First-principles data

PBEsol+D3(BJ) gives RbO₂Cl (Cmcm) a computed electronic band gap of 2.20 eV. r2SCAN+D3(BJ) gives Hf₂SnS₄TeSe (Cm) (remark: without LO-TO splitting) a highest phonon wavenumber at q = 0 (without LO–TO splitting) of 319 cm⁻¹. r2SCAN meta-GGA predicts that MgSnN₂ (I4̄2d) has a V/N of 13.9 Å3/atom. r2SCAN meta-GGA gives PtCoCuAl₂ (Cm) a V/N of 14.2 Å3/atom. Experiment gives Li2O (Fm-3m) a refractive index of 1.644 (cubic, at 589 nm, 298 K). HSE06+BSE gives Li₂O (Fm3̄m) a binding energy E_bind of the lowest momentum-direct exciton of 0.974 eV, an E_X (lowest bright state) of 6.199 eV and a n at 589 nm including e–h interaction of 1.824. r2SCAN+rVV10 gives CoCu₂ (P6̄2m) (same cell size and shape as CoAl₂) a net magnetic moment μ of 0.66 Bohr magnetons per atom. r2SCAN meta-GGA predicts that La₂Rh₃Ge (R3̄m) (remark: doubtful: two programs disagree under PBEsol) has a unit-cell parameter c of 12.02 Å. HSE06 hybrid DFT predicts that TlRbBi₂S₄ (C2) (same cell size and shape as CsRbBi₂S₄) has a lowest optical phonon frequency at Γ (imaginary shown as negative) of -45.51 cm⁻¹. r2SCAN meta-GGA gives Co₇Ag (Fm3̄m) a V/N of 11.7 Å3/atom. r2SCAN meta-GGA predicts that KInRuH₆ (P312) (remark: doubtful) has a hole effective mass m_h* harmonically averaged over directions of 4.036 m_e. r2SCAN meta-GGA gives Ti₄PtZn (P4/mmm) a phonon-induced electrical resistivity parallel to the basal plane at room temperature of 27.84 μΩ·cm, a phonon-limited resistivity along the c axis at room temperature of 66.82 μΩ·cm, an EPC constant λ of 0.465 and an electron mean free path λ (300 K) of 3.921 nm. DFT-LDA gives VPd₂Zn (P4/mmm) an E_f of -0.42 eV per atom. As measured, unstrained PtS (P42/mmc) has a volume of 18.36 Å³/atom (diffraction). HSE06 hybrid DFT predicts that PtS (P42/m) (-1.5% biaxial strain in the (001) plane) has a V/N of 16.8 Å3/atom. HSE06 hybrid DFT gives In₂AlGaS₄ (Cm) a computed minimum direct band gap of 2.030 eV. GGA-PBEsol gives TaRu₅ (Cmmm) (same cell size and shape as TaNi₅) (remark: without LO-TO splitting) a highest phonon wavenumber at q = 0 (without LO–TO splitting) of 346 cm⁻¹. GGA-PBEsol predicts that LaGa₆Al (P4/mmm) has an E_f of -0.33 eV per atom.